Calculated properties

compound & space group & case & functional & remark & calculated min. direct gap [eV] & experimental value \\
\hline
orthorhombic PbZrO3 & Amm2 & -3% biaxial strain in the (001) plane, other dimensions held & HSE06@PBE & - & 4.013 & - \\
monoclinic ordered Mg0.5Zn0.5O & Cm & +0.75% biaxial strain in the (001) plane & LDA & - & 2.036 & Mg0.5Zn0.5O (alloy, P63mc): band gap = 4.5 eV (film) \\
hexagonal Si3P4 & P63/m & - & revPBE+D3(BJ) & doubtful: the gap is so narrow that the bands may be crossed or inverted & 0.111 & - \\
zinc-blende GeC & F-43m & +1% biaxial strain in the (001) plane & HSE06@PBE & - & 4.344 & - \\
orthorhombic K2BaSi4 & Ima2 & - & PBE & - & 1.314 & - \\
tetragonal SnAl2HfO6 & P4/mmm & - & mBJ & - & 2.843 & - \\
Al3As2Sb & P3m1 & - & WC & - & 0.375 & - \\
sellaite (MgF2) & - & - & PBE0@PBE & - & 9.869 & band gap = 12.4 eV (reflectance) \\
ordered W0.5Mo0.5Se2 & - & free-standing 2D crystal & HSE06@PBE & - & 2.052 & - \\
monoclinic Cd3Zn3S5Se & Cm & - & HSE06@PBE & - & 2.308 & - \\
tetragonal ordered In0.5Ga0.5N & P-4m2 & -3% biaxial strain in the (001) plane, other dimensions held & HSE06@PBE & - & 1.428 & In0.5Ga0.5N (alloy, wurtzite, P63mc): band gap = 1.75 eV (film, 295 K, optical absorption) \\
zinc-blende AlP & - & - & GW (G0W0 from LDA) & - & 3.776 & smallest direct gap = 3.63 eV (zincblende, at zone centre, extrapolated to 0 K) \\
Mg2CdZnS4 & Pm & - & HSE06@PBE & - & 3.159 & - \\
wurtzite GaN & P63mc & - & GW (G0W0 from PBE) & - & 2.821 & band gap = 3.44 eV (2H, direct) \\
rhombohedral ordered Hf0.5Zr0.5O2 & R-3m & - & PBE0@PBE & - & 6.351 & - \\
Bi3SbSe3Te3 & Cm & - & r2SCAN & - & 0.700 & - \\
trigonal ordered Ge0.25Si0.75O2 & P3 & - & HSE06 & - & 6.774 & - \\
Mg2ZnO3 & P-3m1 & -3.6% uniaxial strain along [0001], other dimensions held & GW (G0W0 from PBE) & - & 5.218 & - \\
monoclinic In4Al2As3Sb3 & C2 & on the lattice of In4Ga2As3Sb3 & r2SCAN+rVV10 & - & 0.571 & - \\
rhombohedral ordered Sc0.5Ga0.5N & R-3m & on the lattice of ScInN2 & PBE0 & - & 2.924 & - \\
Zn4S3Se & P3m1 & - & HSE06@PBE & - & 2.745 & - \\
rhombohedral ordered Cd0.5Hg0.5Te & R3m & - & mBJ & - & 0.651 & - \\
rhombohedral ordered Ge0.2Si0.8 & R3m & - & PBE & - & 1.287 & - \\
tetragonal Rb2Ca2AsSb & P4mm & - & GW (G0W0 from PBE) & - & 2.312 & - \\